DFT results

When niobium monoxide (No. 221) ((110) biaxial strain, ε_∥ = +3%, ε_⊥ = 0) is calculated with PBEsol+DMFT, the largest long-lived d-shell local moment in the paramagnetic state is 0.141 μ_B, the highest instantaneous on-site magnetic moment of the d electrons is 1.593 μ_B and the quasiparticle mass enhancement is 1.148. We ran Stillinger-Weber (force field) on ordered Cd0.5Hg0.25Zn0.25Se0.75S0.25 (No. 25) ((001) biaxial strain, ε_∥ = +2.4%, ε_⊥ = 0) and found that its strain energy is 12.05 meV atom⁻¹ and its half-trace of the in-plane stress tensor (compression negative) is 2.988 GPa. When Ir4SbAs3Se4 (No. 146) is calculated with DFT-r2SCAN, the low-frequency dielectric constant is 19.4. We ran DFT-r2SCAN on Sn2ZnZr (No. 123) (external pressure of 1.5 GPa) and found that its cell volume per atom is 20.7 Å3/atom. When GaCuPdIr (No. 216) ((001) biaxial strain, ε_∥ = +2%, ε_⊥ = 0) is calculated with DFT-HSE06, the lowest optical phonon frequency at Γ (imaginary shown as negative) is 132.2 1/cm. When Hf2RuCu (Fm-3m) (-0.8% uniaxial strain along [110]) is calculated with DFT-r2SCAN, the cell volume per atom is 16.9 Å3/atom. We ran DFT-HSE06 on Hg4SSeTe2 (R3m) (on the lattice of Cd4SSeTe2) and found that its electronic density of states near the Fermi level (within about 0.2 eV) is 0.033 states/eV per atom. We ran DFT-PBEsol on SrMn2Sb2 (P-3m1) (remark: not the ground state) and found that its total magnetic moment per atom is 1.33 μB/atom. When Ca4Li2PNSe2 (No. 139) is calculated with DFT-PBEsol (remark: doubtful), the low-frequency dielectric constant is 45.1. Experiment gives unstrained Ba2OTe (P4/nmm) a band gap of 2.93 eV (single crystal, optical absorption edge). We ran DFT-HSE06 on Ba2OTe (No. 129) (shear strain of +1.5% between the [001] and [100] directions) and found that its computed bandgap energy is 2.64 eV. When Zn3Ag6AuCd2 (No. 12) is calculated with PET-OMat-S (machine-learned potential), the bulk modulus B_0 is 79 GPa. We ran DFT-PBEsol on AgScSe2 (No. 160) (+1.5% axial strain in the [0001] direction) and found that its cell volume per atom is 23.0 Å3/atom.